First-principles data

Crystal, Symmetry, System, expt., Method, Remark, Result
rhombohedral InScO₃ (112̄0), "R3c, #161", 8.1 Å film, -, DFT-r2SCAN, -, electron affinity 4.22 eV
monoclinic Cu₆Ni, "C2/m, #12", -, -, EAM (force field), -, average volume per atom 11.8 Å³/atom
orthorhombic NiPtSi₂ (010), "Pmc2₁, #26", 11.6 Å film, -, DFT-PBEsol, -, surface formation energy 2.32 J m⁻²
tetragonal Al₂AgNiRu (110), "I4mm, #107", 4.2 Å film, -, DFT-PBEsol, -, electronic density of states near the Fermi level (within about 0.2 eV) 0.837 states/eV per atom
HfTaNbC3, Imm2, "(010) surface, 6.7 Å film", -, PET-OMAD-S (machine-learned potential), -, surface formation energy 1.75 J m⁻²
monoclinic VTiHf₂O₈, "Pm, #6", "chlorine-for-oxygen substitution (Cl_O) (site 3 of 8), 1 in 16", -, DFT-PBEsol, -, substitutional energy 2.54 eV
orthorhombic TiZrN (100), "Pmn2₁, #31", 7.8 Å film, -, DFT-PBEsol, -, electronic density of states near the Fermi level (within about 0.2 eV) 0.819 states/eV per atom
rhombohedral AlScYLaO₆, "R3, #146", -, -, vdW-DF-C09, -, harmonic mean of the directional hole effective masses 0.996 m₀
BC8 elemental silicon (110), -, "14.1 Å film, hydrogen-capped", -, DFT-PBE, -, electron affinity 4.27 eV
rhombohedral Sb₂SeTe₂, "R3m, #160", "ultrathin sheet, 1 layer", "bulk Sb2SeTe2 (R-3m): band gap 0.34 eV (296 K, optical transmission)", HSE06@PBE, -, computed energy gap 1.18 eV
trigonal SnTaSe₄, "P3̄m1, #164", "bismuth-for-tantalum substitution (BiTa), 1 in 4", -, DFT (LDA), doubtful: it includes the strain energy of another functional's geometry, substitutional energy 1.11 eV
monoclinic ordered Si₀.₅Ge₀.₅O₂ (100), "P2₁, #4", 4.4 Å film, -, DFT-PBEsol, -, ionisation energy 8.38 eV
S-phase Al₂CuMg, -, -, -, PBE+D4, -, electronic density of states near the Fermi level (within about 0.4 eV) 0.257 states/eV per atom
orthorhombic NiSBr, "Pmmn, #59", -, -, optB88-vdW, -, average volume per atom 20.3 Å³/atom
tetragonal caesium superoxide (100), "I4/mmm, #139", 11.2 Å film, -, SevenNet-0 (machine-learned potential), -, surface formation energy 0.16 J m⁻²
cubic caesium iodide (001), "Fm3̄m, #225", 3.8 Å film, CsI (Pm-3m): electron affinity 0.1 eV, DFT-r2SCAN, -, electron affinity 0.96 eV
monoclinic ordered Ta₀.₅Nb₀.₅N, "Cm, #8", "neutral vacancy on the tantalum sublattice (VTa) (site 1 of 2), 24-atom cell, from the pure elements", -, DFT-PBE, -, formation enthalpy 3.09 eV
orthorhombic W₃NbB₄, "Amm2, #38", "carbon-for-boron substitution (CB) (site 3 of 3), 1 in 12", -, revPBE, -, electronic density of states near the Fermi level (within about 0.4 eV) 0.381 states/eV per atom
Na4HgP2, R-3m, "Si substituting for P, 1 in 8", -, PBE0, -, computed widest DOS gap near the Fermi level EF 0.821 eV; computed HOMO-LUMO gap 0.000 eV; total spin magnetic moment of the cell 1 μ_B; largest on-site spin moment 0.220 μ_B
orthorhombic SnCuMn₂ (100), "Ama2, #40", 4.3 Å film, -, DFT-PBEsol, -, E_vac − EF 4.47 eV
tetragonal scandium orthoniobate, "I4₁/a, #88", -, -, DFT-r2SCAN, -, ΔHf -3.38 eV atom⁻¹
beta-Ti3Au, Pm-3n, "In substituting for Au, 1 in 8", -, MS2, -, electronic density of states near the Fermi level (within about 0.4 eV) 1.037 states/eV per atom
orthorhombic NiRuSi₂ (100), "Pmn2₁, #31", 9.0 Å film, -, r²SCAN+rVV10, -, E_vac − EF 4.76 eV
rhombohedral Ga₃PO₇, "R3m, #160", "neutral vacancy on the oxygen sublattice (VO) (3-fold site), 33-atom cell", -, DFT-PBEsol, -, computed widest DOS gap near the Fermi level EF 2.701 eV; computed HOMO-LUMO gap 2.701 eV